Computed values

PBEsol+D3(BJ) run on stishovite (SiO2) [P42/mnm, No. 136], at 8 GPa finished: calculated smallest valence-to-conduction band gap at the same k-point = 5.709 eV [measured: SiO2 (P42/mnm) at ambient pressure: optical gap 8.75 eV (single crystal, 290 K, optical absorption threshold)]
HSE06@PBE run on HgCd6SeTe6 [Cm, No. 8] finished: calculated smallest valence-to-conduction band gap at the same k-point = 1.023 eV
DFT (PBEsol) run on SnMgN2 [P3m1, No. 156], at 20 GPa (remark: doubtful: the gap is so narrow that the bands may be crossed or inverted) finished: calculated smallest valence-to-conduction band gap at the same k-point = 0.109 eV [measured: SnMgN2 (alloy, Fm-3m) at ambient pressure: band gap 2.3 eV]
HSE06 hybrid DFT run on Ta2LuLaO8 [P2, No. 3] finished: calculated smallest valence-to-conduction band gap at the same k-point = 5.772 eV
WC run on RbAg3O2 [P-3m1] finished: calculated smallest valence-to-conduction band gap at the same k-point = 1.407 eV
PBEsol+D3(BJ) run on ZnTe finished: calculated smallest valence-to-conduction band gap at the same k-point = 1.444 eV [measured: band gap 2.26 eV (cubic, 300 K)]
GW (G0W0@PBE) run on α-AlH3, at 1.5 GPa finished: calculated smallest valence-to-conduction band gap at the same k-point = 4.685 eV [measured: AlH3 (R-3c) at ambient pressure: optical gap 3.72 eV (powder, UV-vis diffuse reflectance absorption edge)]
PBE0@PBE run on cubic HfO2 [Fm-3m, No. 225] finished: calculated smallest valence-to-conduction band gap at the same k-point = 6.374 eV [measured: HfO2 (monoclinic, P21/c): smallest direct gap 5.61 eV (powder, 300 K, diffuse reflectance)]
HSE06@PBE run on B1 PbTe, at 0.5 GPa finished: calculated smallest valence-to-conduction band gap at the same k-point = 0.967 eV [measured: PbTe (rocksalt, Fm-3m) at ambient pressure: smallest direct gap 0.32 eV (300 K)]
HSE06@PBE run on Cd2SSe [P3m1, No. 156], +2.25% (0001) biaxial strain finished: calculated smallest valence-to-conduction band gap at the same k-point = 1.632 eV
DFT (PBE) run on Al12Sb3PAs8 [Cm, No. 8], +1% (001) biaxial strain finished: calculated smallest valence-to-conduction band gap at the same k-point = 1.281 eV
HSE06@PBE run on ZrS2, freestanding sheet, in-plane εxx = εyy = +1.5% finished: calculated smallest valence-to-conduction band gap at the same k-point = 2.283 eV
HSE06@PBE run on SiGe3C4 [P-43m, No. 215], -3% (111) biaxial strain finished: calculated smallest valence-to-conduction band gap at the same k-point = 2.340 eV
GW (G0W0@PBEsol) run on CdMgSSe [P3m1, No. 156] finished: calculated smallest valence-to-conduction band gap at the same k-point = 2.823 eV
DFT (PBE) run on CuLaNCl [R3m, No. 160], at 1.5 GPa finished: calculated smallest valence-to-conduction band gap at the same k-point = 2.198 eV
HSE06@PBE run on CdCaAsI [Pmm2, No. 25], lattice fixed to that of CaZnAsI finished: calculated smallest valence-to-conduction band gap at the same k-point = 1.758 eV
r2SCAN meta-GGA run on ZnMgO2 [Cmmm, No. 65], +0.8% (001) biaxial strain finished: calculated smallest valence-to-conduction band gap at the same k-point = 2.603 eV [measured: ZnMgO2 (alloy, P63mc): band gap 4.5 eV (film)]
GW (G0W0@PBE) run on Mg3SeTe2 [P3m1, No. 156] finished: calculated smallest valence-to-conduction band gap at the same k-point = 3.007 eV
HSE06 hybrid DFT run on Sc2InBiO6 [Cm] finished: calculated smallest valence-to-conduction band gap at the same k-point = 3.894 eV
GW (G0W0@PBE) run on CdTe finished: calculated smallest valence-to-conduction band gap at the same k-point = 1.187 eV [measured: band gap 1.45 eV (cubic)]
HSE06+D3(BJ) run on Rb6BiAs [P4/mmm] finished: calculated smallest valence-to-conduction band gap at the same k-point = 0.551 eV
GW (G0W0@PBE) run on AlInP2 [P-4m2, No. 115], -0.5% (001) biaxial strain finished: calculated smallest valence-to-conduction band gap at the same k-point = 2.299 eV [measured: Al0.5In0.5P (alloy, F-43m): smallest direct gap 2.69 eV (film, 5 K)]
GW (G0W0@PBE) run on H2CdO2 [P-3m1], -1.6% biaxial strain in the (0001) plane finished: calculated smallest valence-to-conduction band gap at the same k-point = 3.831 eV
DFT (PBEsol) run on Ge3Si3N8 [R3, No. 146] finished: calculated smallest valence-to-conduction band gap at the same k-point = 2.904 eV